With r2SCAN meta-GGA, we obtain for Sn in Cmcm a volume per atom of 38 Å³ per atom. When Sn (I41/amd) is measured, the volume is 27.05 Å³/atom (diffraction). Calculations on Mo4La2O15 in P21/c, no. 14 ((001) biaxial strain, ε∥ = +1%, ε⊥ = 0) with r2SCAN meta-GGA yield a mean NN distance of 1.821 Å, a shortest Mo nearest-neighbour distance of 1.712 Å and a longest Mo–X distance (X = first-shell neighbor) of 1.819 Å. Calculations on SiCl2F3I in Cmce, no. 64 (at a pressure of 0.5 GPa) with rVV10 yield an a of 6.455 Å, a b-axis length of 8.113 Å, a unit-cell parameter c of 23.22 Å, a theoretical density of 3.090 g/cm³ and a mean NN distance of 1.988 Å. With r2SCAN meta-GGA, we obtain for IrSc2Mg in P4/mmm, no. 123 ((110) biaxial strain, ε = +0.5%) a relative change in the (110) interplanar spacing of -0.517 %. With BLYP, we obtain for Ge5SiC4 in Imm2, no. 44 (at a pressure of 9 GPa) a DOS near EF (about ±0.2 eV) of 0.189 states/eV per atom. With PET-OMat-S+D3(BJ) (machine-learned potential), we obtain for C4H4Cl2HgN2O in P21/c, no. 14 (at a pressure of 3 GPa) a volume per atom of 12 Å³ per atom. As measured, C4H4Cl2HgN2O (P21/c) at ambient pressure has a volume of 13.60 Å³/atom (295 K, diffraction). Calculations on PtNb in Pm-3m, no. 221 with DFT-LDA yield a DOS near EF (about ±0.2 eV) of 1.511 states/eV per atom and an average vF of 4.486 10⁵ m/s. With r2SCAN meta-GGA, we obtain for Pd3Ni3Ag2AuSn6 in R3 a theoretical density of 9.919 g/cm³, a mean NN distance of 2.652 Å, an a of 7.549 Å, a unit-cell parameter c of 16.49 Å and a mean radius of the first coordination shell around the tin site of 2.797 Å. Calculations on ZnPb3SSe3 in Cm, no. 8 (in the Pb3CdSSe3 lattice) with HISS yield a calculated smallest valence-to-conduction band gap at the same k-point of 1.296 eV. With CAM-B3LYP+SOC, we obtain for CsLuTe2 in P63/mmc a calculated smallest valence-to-conduction band gap at the same k-point of 4.880 eV, a GH of 17.82 GPa, a Young's modulus (Voigt–Reuss–Hill average) of 44.42 GPa, an elastic tensor component C11 of 52.99 GPa, an elastic tensor component C12 of 17.50 GPa and an elastic tensor component C13 of 16.34 GPa. Calculations on SnHfS3Se in Cm, no. 8 (under uniaxial strain of -2.4% in the [010] direction) with r2SCAN+D3(BJ) yield a longest Se–X distance (X = first-shell neighbor) of 2.675 Å and an average transverse strain of 0.550 %. With GGA-PBEsol, we obtain for Au2Sr2PAs in P-6m2, no. 187 (uniaxial [11-20] strain of +2.4%, laterally clamped) a total energy per atom referenced to zero strain of 6.296 meV per atom and a uniaxial stress (tension positive) of 3.574 GPa. Calculations on In2Ag6Au3 in C2/m, no. 12 with GGA-PBEsol yield a bulk modulus K of 122 GPa. With HSE12, we obtain for Ti2Al2O7 in C2/c, no. 15 (under uniaxial strain of +1.5% in the [001] direction) a calculated smallest valence-to-conduction band gap at the same k-point of 5.997 eV. Calculations on SnPbO3 in R3c, no. 161 with r2SCAN meta-GGA yield an optical transition energy (median) of 6.921 eV. Calculations on AgGe2P3 in Imm2 with DFT-LDA yield a DOS near EF (about ±0.2 eV) of 0.124 states/eV per atom, a GH of 39.33 GPa, a Young's modulus (Voigt–Reuss–Hill average) of 101.9 GPa, a VRH Poisson's ratio of 0.295, a longitudinal wave speed cL in a polycrystal of 5.328 km/s and a transverse acoustic velocity vT in polycrystalline form of 2.873 km/s. Calculations on Be3HgS3Te in P3m1, no. 156 with MACE-MPA-0 (machine-learned potential) yield an elastic tensor component C44 of 30.41 GPa, a VRH Poisson's ratio of 0.305, a longitudinal wave speed cL in a polycrystal of 4.979 km/s, a transverse acoustic velocity vT in polycrystalline form of 2.638 km/s and a θD^el of 326.9 K. Calculations on Al13P2 in R-3m, no. 166 with GGA-PBEsol yield a formation energy per atom of 0.2 eV/atom. Calculations on V3CP in Cmcm, no. 63 with GGA-PBEsol yield a DOS near EF (about ±0.2 eV) of 0.735 states/eV per atom. With vdW-DF2, we obtain for ZnCu2SiS3Te in P1, no. 1 (remark: doubtful: it includes the strain energy of another functional's geometry) an energy relative to the Cm ordering with 50% unlike pairs of 8.807 meV per atom. Calculations on ZnCuPdSr in R3m, no. 160 with vdW-DF3-opt1 yield a calculated band gap of 0.0 eV. Calculations on Co2MgCaSi2 in P-3m1, no. 164 (at a pressure of 3 GPa) with GGA-PBEsol yield a DOS near EF (about ±0.2 eV) of 0.644 states/eV per atom, a spin polarization ratio near the Fermi energy of -7.44 % and a maximum site-projected spin moment of 0.207 Bohr magnetons. Calculations on Pt4Cs2SeS5 in Cm, no. 8 with r2SCANh yield a calculated smallest valence-to-conduction band gap at the same k-point of 2.066 eV. Calculations on Al2FeSr in P21/m, no. 11 with GGA-PBEsol yield a volume per atom of 21 Å³ per atom. Calculations on NbW3S4Se4 in Imm2 (+2% uniaxial strain along [001]) with HSEsol yield a DOS near EF (about ±0.4 eV) of 0.228 states/eV per atom. Calculations on Ge3S4Te2 in P3m1, no. 156 with r2SCAN+D3(BJ) yield a DOS near EF (about ±0.2 eV) of 0.464 states/eV per atom. Calculations on NiCaF5 in Immm, no. 71 with HSE06 hybrid DFT yield a calculated band gap of 3.1 eV. Calculations on Cr3Pb2As2O2 in I-4m2, no. 119 ((001) biaxial strain, ε = -3%) with TM yield a net magnetization of 0.4 Bohr magnetons per atom. Calculations on BaPbHf2O6 in Pmm2 (+2.25% shear strain between [001] and [010]) with HSE06@PBE yield a calculated band gap of 5.0 eV. With GGA-PBEsol, we obtain for Al2NiCo2 in R3m, no. 160 a net magnetization of 0.4 Bohr magnetons per atom. With HSE03, we obtain for Nb4TiC4 in I4/m, no. 87 (under uniaxial strain of +1% in the [110] direction) a calculated band gap of 0.0 eV. With r2SCAN meta-GGA, we obtain for Sr2W3O8 in C2/m (-2.4% biaxial strain in the (010) plane) a volume per atom of 13 Å³ per atom.